* yttrium platinum boride Y2Pt6B [No. 225]: DFT-r2SCAN density of states within about 0.2 eV of the Fermi energy 0.623 states/eV per atom
* C3H12GaN [No. 160], external pressure of 8 GPa: HSEsol theoretical E_gap 6.3 eV
* barium silicide BaSi2 [No. 212], biaxial ε∥ = +2.4%, (001) plane: DFT-HSE06 theoretical E_gap 0.3 eV [expt.: unstrained BaSi2 (orthorhombic BaSi2 type, Pnma): band gap = 1.3 eV (300 K, indirect)]
* orthorhombic TiNiSi, -1% axial strain in the [100] direction: CHGNet 0.3.0 (machine-learned potential) volume 13 Å3/atom [expt.: unstrained TiNiSi (Pnma): volume = 13.19 Å³/atom (diffraction)]